{"formula": "triclinic Ru₃As₇P₅", "sg": "P1", "case": "uniaxial strain ε = +2% along [010]", "xc": "PBE0", "calculated bandgap [eV]": 2.0}
{"formula": "tetragonal TiGeO₄", "sg": "I4₁/a", "case": "constrained to the HfGeO₄ lattice", "xc": "DD-r²SCANH+SOC", "calculated bandgap [eV]": 3.9}
{"formula": "orthorhombic MgZn₂S₃", "sg": "Imm2", "case": "constrained to the MgZn₂Se₃ lattice", "xc": "HISS", "calculated bandgap [eV]": 3.5}
{"formula": "orthorhombic ordered Cd₀.₅Zn₀.₅S₀.₅Se₀.₅", "sg": "Pmm2", "xc": "DFT-HSE06", "calculated bandgap [eV]": 2.0, "observed": "Cd0.5Zn0.5S0.5Se0.5 (wurtzite, P63mc): band gap 2.45 eV (film, 300 K, optical transmission)"}
{"formula": "cubic LiNi₇", "sg": "Fm3̄m", "xc": "DFT-HSE06", "calculated bandgap [eV]": 0.0}
{"formula": "D022 TaAl₃", "sg": "I4/mmm", "case": "applied [100]–[001] shear of +2.25%", "xc": "DFT-HSE06", "calculated bandgap [eV]": 0.0, "observed": "unstrained TaAl3 (I4/mmm): band gap 0 eV (metallic, no gap)"}
{"formula": "orthorhombic ordered Cd₀.₂₅Zn₀.₇₅S", "sg": "Pmm2", "xc": "DFT (LDA)", "calculated bandgap [eV]": 1.5, "observed": "Cd0.25Zn0.75S (alloy, P63mc): band gap 3.2 eV (film, optical absorption)"}
{"formula": "orthorhombic Mg₄YSc₃Ir₂", "sg": "Amm2", "case": "(010) plane strained biaxially by -1.5%", "xc": "DFT-HSE06", "calculated bandgap [eV]": 0.0}
{"formula": "monoclinic YMoO₄", "sg": "C2/c", "xc": "HSE03", "remark": "doubtful", "calculated bandgap [eV]": 0.8}
{"formula": "CO₂-I", "xc": "GLLB-SC", "calculated bandgap [eV]": 11.6}
{"formula": "trigonal LaCaSi₄", "sg": "P3̄m1", "case": "constrained to the SrCaSi₄ lattice", "xc": "r²SCAN-L", "calculated bandgap [eV]": 0.0}
{"formula": "tetragonal Sc₃TiAu₄", "sg": "P4/mmm", "xc": "DFT-HSE06", "calculated bandgap [eV]": 0.0}